Calculated properties

[SevenNet-l3i5 (machine-learned potential)] Ga2AlAsSb2 [P3m1], +0.5% biaxial strain in the (0001) plane: volume = 28.0 Å³ per atom
[PW91] wurtzite ZnS [P63mc], +2.4% uniaxial strain along [11-20]: lowest optical phonon at the zone centre (negative if imaginary) = 67.79 cm⁻¹
[DFT-PBE] orthorhombic Ag₆AlSb [Pmm2]: longest distance from Al to its first shell of neighbours = 3.019 Å
[PBE+D3] cubic Br₆CaCs₂Zn [Fm3̄m] (remark: doubtful): hole mass (harmonic mean over directions) = 1.235 m_e
[HSE06@PBE] calcite-type aluminum orthoborate: theoretical smallest direct gap = 8.113 eV
[DFT-PBE] orthorhombic HfN₄Zr₃ [Cmmm], +1.6% biaxial strain in the (010) plane: volume = 12.3 Å³ per atom
[DFT-PBE] trigonal magnesium silicon nitride [P3m1]: lowest optical phonon at the zone centre (negative if imaginary) = 207.5 cm⁻¹, mean electronic relative permittivity = 4.758, long-wavelength refractive index (mean over directions) = 2.181
[DFT-PBEsol] monoclinic C₃Mo₂Nb₂Ta₂ [C2/m]: theoretical band gap = 0.00 eV
[DFT-r2SCAN] orthorhombic yttrium tantalate [Cmmm] (remark: doubtful): mean electron mass = 0.90 electron masses
[DFT-PBEsol] MnZn3 [P4/mmm]: density of states within about 0.4 eV of the Fermi level = 0.429 states/eV per atom, largest spin moment on one atom = 3.014 μB [observed: MnZn3 (α): ordered moment = 2.5 μB (for Mn, neutron diffraction)]
[DFT-PBE] In2GaAlO6 [R3], +1.5% shear strain between [1-100] and [0001]: energy relative to the unstrained cell = 0.545 meV/atom, shear stress = 1.014 GPa
[DFT-r2SCAN] triclinic KO₁₃V₈ [P1]: net moment = 0.04 μB per atom
[r²SCAN+D3(BJ)] cubic INa₃S [Pm3̄m], started as Pm-3m: volume = 28.4 Å³ per atom
[DFT (LDA)] trigonal Pd₄Se₅Te₅Zr [P3m1]: density of states within about 0.4 eV of the Fermi level = 0.440 states/eV per atom
[DFT-PBEsol] rhombohedral MgS₄SeZn₄ [R3m], -0.75% biaxial strain in the (10-10) plane: theoretical smallest direct gap = 1.598 eV
[DFT (LDA)] monoclinic HfNbS₈TaZr [P2/m] (remark: doubtful): density of states within about 0.4 eV of the Fermi level = 0.372 states/eV per atom
[DFT (LDA)] tetragonal Ga₂GeTe₄ [I4̄m2]: energy of formation = -0.06 eV per atom
[r²SCAN+SOC] tetragonal AgBiLaSb [P4/nmm]: energy of formation = -0.79 eV per atom
[MS2] cubic CSi₇ [P4̄3m]: volume = 17.3 Å³ per atom
[PET-OMAD-S (machine-learned potential)] hexagonal Co₈Ge₃Si [P6̄m2], at 2.5 GPa: volume = 10.8 Å³ per atom
[PBE+U] monoclinic CoO₄TlV [Cm]: lattice constant a = 10.93 Å, lattice constant b = 6.266 Å, lattice constant c = 6.350 Å, β of the conventional cell = 125.5 °
[PW91] Sn6Ge5Si [Cm]: theoretical band gap = 0.00 eV
[DFT-r2SCAN] zinc blende mercury selenide: lattice constant a = 6.193 Å, density = 7.817 g/cm³, mean distance to the nearest neighbour = 2.682 Å, shortest distance from Se to its first shell of neighbours = 2.682 Å, longest distance from Se to its first shell of neighbours = 2.682 Å [observed: a = 6.08 Å, density = 8.24 g/cm³ (zincblende)]
[DFT (LDA)] Cr3Si-type PtV₃: density of states within about 0.2 eV of the Fermi level = 1.392 states/eV per atom
[DFT (LDA)] orthorhombic As₃Ga₄P [Amm2]: mean electron mass = 0.04 electron masses [observed: GaP0.25As0.75 (alloy, F-43m): electron mass = 0.15 m_e (5.7e+18 carriers per cm³, 300 K, n-type, reflectivity and Faraday rotation)]
[DFT-PBE] L10 FePd [P4/mmm]: net moment = 1.64 μB per atom [observed: Fe0.5Pd0.5 (alloy, Fm-3m): saturation moment per atom = 1.604 μB]
[DFT-PBE] orthorhombic Al₄AsP₂Sb [Pmm2], at 1.5 GPa: theoretical smallest direct gap = 0.695 eV
[DFT-PBE] rhombohedral AlAs₆Ga₇N₂ [R3m]: energy of formation = -0.19 eV per atom
[DFT-PBEsol] RuCo2Ni2Si10 [I4mm], at 12 GPa: volume = 12.4 Å³ per atom
[PET-OMat-S (machine-learned potential)] tetragonal Co₃Fe₄Pt [P4/mmm], +1% biaxial strain in the (100) plane: energy relative to the unstrained cell = 0.442 meV/atom, mean in-plane stress, positive in tension = 0.703 GPa
[DFT (LDA)] monoclinic HfIr₂NbO₈ [C2/m] (remark: doubtful: it includes the strain energy of another functional's geometry): energy of formation = -2.24 eV per atom
[PET-OMat-S (machine-learned potential)] tetragonal Al₂CoCu [P4/mmm] (remark: without LO-TO splitting): top optical phonon = 356 cm⁻¹